DFT results

When Bi4Ge3O12 (space group I-43d) is calculated with DFT-PBEsol, the lattice parameter a is 10.501 Å. Experiment gives it a = 10.52 Å.

When zinc blende BP (space group F-43m) is calculated with DFT-r2SCAN, the lattice parameter a is 4.537 Å. When it is measured, a = 4.538 Å.

We ran LAK on GdB6 (space group Pm-3m) and found that its lattice parameter a is 4.112 Å. Measurements on it find a = 4.108 Å (cubic, CsCl type).

When hcp Zn (space group P6_3/mmc) is calculated with RPBE, the lattice parameter a is 2.675 Å and the length of lattice vector c is 5.172 Å. As measured, it has a = 2.664, c = 4.945 Å (hcp, 298 K).

When B6O (space group R-3m) is calculated with rVV10, the lattice parameter a is 5.399 Å and the length of lattice vector c is 12.293 Å. Measurements on B6O (R-3m) find a = 5.385, c = 12.32 Å (rhombohedral, alpha-boron related, hexagonal setting, powder X-ray diffraction).

We ran DFT (LDA) on Ti2AlC MAX phase (space group P6_3/mmc) and found that its lattice parameter a is 3.015 Å and its length of lattice vector c is 13.511 Å. Experimentally, it has a = 3.04, c = 13.6 Å (MAX phase).

When rock salt EuS is calculated with revPBE, the lattice parameter a is 5.922 Å. When it is measured, a = 5.95 Å (NaCl type).

When rock-salt YSb (space group Fm-3m) is calculated with DFT-r2SCAN, the lattice parameter a is 6.210 Å. In the lab, it shows a = 6.165 Å (diffraction).

We ran RPBE on orthorhombic LaRhO3 and found that its lattice parameter a is 5.899 Å, its length of lattice vector b is 7.993 Å and its length of lattice vector c is 5.566 Å. When LaRhO3 (Pnma) is measured, a = 3.94 Å (perovskite type, on the paper's own axes).

We ran r2SCAN-L on sulvanite Cu3NbS4 (space group P-43m) and found that its lattice parameter a is 5.503 Å. Experimentally, it has a = 5.5 Å (294 K, diffraction).

We ran DFT-r2SCAN on SrSn2Se4 (space group Fdd2) (remark: it relaxed far from the starting structure) and found that its lattice parameter a is 21.366 Å, its length of lattice vector b is 21.292 Å and its length of lattice vector c is 15.376 Å. As measured, SrSn2Se4 (Fdd2) has a = 21.892, b = 21.893, c = 13.547 Å (293 K, diffraction, on the paper's own axes).

When Ca4GdO(BO3)3 (space group Cm) is calculated with PBE+D3, the lattice parameter a is 8.077 Å, the length of lattice vector b is 16.023 Å, the length of lattice vector c is 3.548 Å and the lattice parameter β is 101.20 degrees. Measurements on it find a = 8.105, b = 16.032, c = 3.56 Å (295 K, powder XRD, on the paper's own axes).

We ran PBE+D3 on cubic double perovskite Sr2AlNbO6 and found that its lattice parameter a is 7.796 Å. As measured, it has a = 7.779 Å (295 K, X-ray powder diffraction).

When cubic Laves phase LuAl2 (space group Fd-3m) is calculated with optB88-vdW, the lattice parameter a is 7.725 Å. Experiment gives it a = 7.742 Å (Cu2Mg type).

When β-NiS is calculated with DFT-PBE, the lattice parameter a is 9.589 Å and the length of lattice vector c is 3.143 Å. Experiment gives it a = 9.612 Å (millerite).

We ran DFT-r2SCAN on Co2TiGa (space group Fm-3m) and found that its lattice parameter a is 5.816 Å. Experimentally, it has a = 5.85 Å.

We ran BEEF-vdW on geikielite (MgTiO3) and found that its lattice parameter a is 5.112 Å and its length of lattice vector c is 14.090 Å. Measurements on it find a = 5.086 Å (geikielite).

We ran DFT-PBEsol on Cs2Hg3S4 (space group Ibam) and found that its lattice parameter a is 6.306 Å, its length of lattice vector b is 11.544 Å and its length of lattice vector c is 14.209 Å. Experimentally, it has a = 6.278, b = 11.601, c = 14.431 Å (293 K, diffraction, on the paper's own axes).

When Gd5Si3 (space group P63/mcm) is calculated with DFT-PBE, the lattice parameter a is 8.589 Å and the length of lattice vector c is 6.403 Å. In experiments on Gd5Si3 (P63/mcm), a = 8.507 Å (Mn5Si3 type).

We ran DFT-HSE06 on NaSb (space group P2_1/c) and found that its lattice parameter a is 6.803 Å, its length of lattice vector b is 6.353 Å, its length of lattice vector c is 12.476 Å and its lattice parameter β is 117.54 degrees. When NaSb (P21/c) is measured, a = 6.8, b = 6.34, c = 12.48 Å (experimental cell quoted from Crystal Structures 1, on the paper's own axes).

We ran r2SCAN+D4 on USi3 (space group Pm-3m) and found that its lattice parameter a is 4.008 Å. When USi3 (Pm-3m) is measured, a = 4.035 Å (Cu3Au type).

When ZnS2 (space group Pa-3) is calculated with revPBE, the lattice parameter a is 6.058 Å. Measurements on it find a = 5.954 Å.

When CeIn3 (space group Pm-3m) is calculated with BEEF-vdW, the lattice parameter a is 4.770 Å. Experimentally, it has a = 4.68 Å (AuCu3 type).

We ran revTPSS on C15 HfV2 (space group Fd-3m) and found that its lattice parameter a is 7.243 Å. Measurements on it find a = 7.382 Å (polycrystal, 295 K, powder X-ray diffraction).

We ran DFT-PBE on rock salt CsH (space group Fm-3m) and found that its lattice parameter a is 6.434 Å. When it is measured, a = 6.38 Å (NaCl type (B1)).

We ran B3LYP on hexagonal Na3Sb (space group P63/mmc) and found that its lattice parameter a is 5.368 Å and its length of lattice vector c is 9.542 Å. As measured, it has a = 5.36, c = 9.5 Å (α, hexagonal).

When Cd2SnO4 (space group Pbam) is calculated with r2SCAN+rVV10, the lattice parameter a is 5.576 Å, the length of lattice vector b is 9.874 Å and the length of lattice vector c is 3.191 Å. As measured, it has a = 5.546, b = 9.888, c = 3.193 Å (diffraction, on the paper's own axes).

When orthorhombic Ba2SiO4 (space group Pnma) is calculated with DFT-PBE, the lattice parameter a is 7.551 Å, the length of lattice vector b is 5.861 Å and the length of lattice vector c is 10.384 Å. Experimentally, it has a = 7.513, b = 5.772, c = 10.225 Å (diffraction, on the paper's own axes).

When B2 YRh (space group Pm-3m) is calculated with r2SCANh, the lattice parameter a is 3.413 Å. When it is measured, a = 3.41 Å (CsCl type, 298 K).

We ran B3LYP on LiSrBO3 (space group P2_1/c) and found that its lattice parameter a is 6.690 Å, its length of lattice vector b is 6.653 Å, its length of lattice vector c is 7.894 Å and its lattice parameter β is 124.08 degrees. Experiment gives it a = 6.476, b = 6.684 Å (diffraction, on the paper's own axes).

We ran B3LYP on Ni2TaAl (space group Fm-3m) and found that its lattice parameter a is 5.992 Å. Experimentally, it has a = 5.96 Å.

We ran PBE0 on Fe2P-type Pd2Ge and found that its lattice parameter a is 6.680 Å and its length of lattice vector c is 3.473 Å. In the lab, it shows a = 6.673, c = 3.386 Å (Fe2P type).